{"formula": "RuO3", "sg": "P6322", "case": "Cl substituting for O, 1 in 18", "xc": "DFT (PBEsol)", "mean density of states in a window of roughly ±0.4 eV centred on EF [states/eV per atom]": 0.495}
{"formula": "YScCu₂Ga₂", "sg": "P3̄m1", "case": "(112̄0)-oriented surface, 6.4 Å thick layer", "xc": "r2SCAN meta-GGA", "mean density of states in a window of roughly ±0.2 eV centred on EF [states/eV per atom]": 0.811}
{"formula": "Y2InP", "sg": "R-3m", "xc": "r2SCAN meta-GGA", "formation energy per atom [eV atom⁻¹]": -1.19}
{"formula": "stannite Cu₂ZnSiTe₄", "sg": "I4̄2m", "case": "substitutional boron on the silicon site, 1 out of 4", "xc": "HSE06 hybrid DFT", "remark": "doubtful: it includes the strain energy of another functional's geometry", "ΔE_sub [eV]": 1.57}
{"formula": "CuAl₅", "sg": "P6̄m2", "xc": "DFT-LDA", "mean density of states in a window of roughly ±0.4 eV centred on EF [states/eV per atom]": 0.406}
{"formula": "Hf₄ZnGa", "sg": "P4/mcc", "xc": "AM05", "mean density of states in a window of roughly ±0.4 eV centred on EF [states/eV per atom]": 1.078}
{"formula": "BaIrAlO₆", "sg": "P312", "case": "(112̄0)-oriented surface, 10.1 Å thick layer", "xc": "vdW-DF-cx", "remark": "doubtful: the gap is so narrow that the bands may be crossed or inverted", "calculated bandgap energy [eV]": 0.05}
{"formula": "Gd2SiO5", "sg": "P21/c", "xc": "DFT (PBEsol)", "cell parameter a [Å]": 9.101, "length of lattice vector b [Å]": 6.998, "c-axis lattice parameter [Å]": 6.718, "conventional unit-cell parameter β [deg]": 107.3, "experiment": "a = 9.12, b = 7.06, c = 6.73 Å (on the paper's own axes)"}
{"formula": "In₂Ga₄As₅Sb", "sg": "C2", "case": "neutral arsenic monovacancy (site 2 of 3), pure-element reservoirs, 24-atom supercell", "xc": "DFT (PBEsol)", "remark": "doubtful: it relaxed to a cell whose proportions differ from the given one's by over 8%", "formation enthalpy [eV]": 2.45}
{"formula": "Cd6SnO8", "sg": "Fm-3m", "case": "neutral Sn interstitial, 30-atom cell, from the pure elements", "xc": "DFT-LDA", "formation enthalpy [eV]": 1.16}
{"formula": "Sc₂GeSe₄", "sg": "R3m", "case": "neutral scandium monovacancy (site 2 of 2), pure-element reservoirs, 28-atom supercell", "xc": "HSE06+D3(BJ)", "remark": "doubtful: it includes the strain energy of another functional's geometry", "formation enthalpy [eV]": 5.37}
{"formula": "UIr₂Ge₂", "sg": "P4/nmm", "case": "(100)-oriented surface, 4.1 Å thick layer", "xc": "DFT (PBEsol)", "remark": "not the ground state", "net magnetic moment μ [Bohr magnetons per atom]": 0.28}